Computed values

gaspéite (nickelous carbonate) | r²SCAN | compression modulus 147 GPa; vs experimental value: bulk modulus 131 GPa (calcite structure, powder, 300 K, high-pressure energy-dispersive XRD)
Ti₆ON₂ in Pnnm, no. 58 | r²SCAN | E_f -1.62 eV/atom
Ti₆₃Ca in Fmm2, no. 42 | r²SCAN | compression modulus 113 GPa
MgSc₂Ge₂(221) surface in P4/mbm, no. 127 | r²SCAN | work function φ 3.95 eV
VCu₃Se₂S₂ in Cmm2, no. 35 | r²SCAN | compression modulus 43 GPa
TiIrZn in P63/mmc, (11-21) surface | r²SCAN | E_surf 1.82 J/m²
CdAg₂GeTe₃Se in Cm, no. 8 | HSE06 | calculated band gap 0.63 eV
NbWO5 in C2/c | HSEsol | calculated minimum direct band gap 0.69 eV | mass per unit volume 7.13 g/cc
PdBiTe in P2₁3, no. 198 | r2SCAN+rVV10 | mass per unit volume 9.81 g/cc | energy above the convex hull of competing phases -38 meV/atom | atomization energy per atom 3.50 eV/atom | density of states at the Fermi level 0.46 per eV per atom; vs experimental value: density 10 g/cm³ (michenerite, calculated from X-ray cell)
BeCdTe₂ in Pna2₁, no. 33, C interstitial defect | r2SCAN+rVV10 | binding energy of a single interstitial C atom -4.60 eV | relaxation volume of one C interstitial 19.0 Å3 | ΔM_tot of the cell on adding one C atom 0.00 μB
Zn₃MgS₄ in P4̄3m, no. 215 | G₀W₀@r2SCAN | calculated Eg,dir − Eg (G0W0, no excitonic effects) 0.00 eV
Ti4NH3 in R-3m | r²SCAN | net spin moment 0.00 Bohr magnetons per atom
Co₂₀Ti₃B₆ in Fm3̄m, no. 225 | r²SCAN | shear modulus 121 GPa | Young's modulus 310 GPa
Sr₂Sc₂B₄O₁₁ in P1̄, no. 2 | r²SCAN | compression modulus 114 GPa
zinc-blende MgSe in F-43m, Br on Se's site | the study of a defect (r2SCAN+rVV10, against HSE06's band edges) | energy of formation of the defect with the Fermi energy at the gap centre, in the growth limit that favours it -0.28 eV
Cs2Cd3Te4 in Ibam | GGA-PBEsol | calculated band gap 1.57 eV; vs experimental value: band gap 2.45 eV (direct)